Calculated properties

- PtCo5Al6 (Cmmm), at 4 GPa: PBEsol net magnetic moment μ 0.11 μB/atom
- Al3In4P6As (R3m, no. 160): MS-PBEl (remark: doubtful: it includes the strain energy of another functional's geometry) enthalpy of formation -0.39 eV atom⁻¹
- BaTl2Se2O8 (R-3m): r2SCAN arithmetic mean of the Voigt and Reuss shear moduli 9.88 GPa, Young's modulus (Voigt–Reuss–Hill average) 27.31 GPa, C11 50.58 GPa, C12 39.52 GPa, C13 28.16 GPa
- Co8Hf (I4/mmm, no. 139): PBEsol+DMFT highest long-lived on-site d-electron moment in the paramagnetic (PM) phase 0.703 μB, largest instantaneous d-electron local moment 1.575 μB, quasiparticle mass renormalisation 2.115
- MnNi3La2Si4 (P-4m2, no. 115), fixed La2Ni3MnGe4 cell: AM05 (remark: doubtful) degree of spin polarisation around E_F 15.55 %
- α-nickel molybdate, under biaxial strain of +0.8% in the (100) plane: r2SCAN maximum local spin moment 1.661 μB, elastic strain energy 1.087 meV/atom, mean in-plane stress (negative in compression) 1.778 GPa; vs experimental value: unstrained NiMoO4 (C2/m): ordered moment 1.62 μB (for Ni, 1.5 K, neutron powder diffraction)
- Mg5PdIn2 (I4/mmm), -1% biaxial strain in the (001) plane: CHGNet 0.3.0 (machine-learned potential) elastic strain energy 0.247 meV/atom, mean in-plane stress (negative in compression) -0.217 GPa
- Sn6Mn (Cmcm, no. 63): r2SCAN longest Mn–X distance (X = first-shell neighbor) 3.327 Å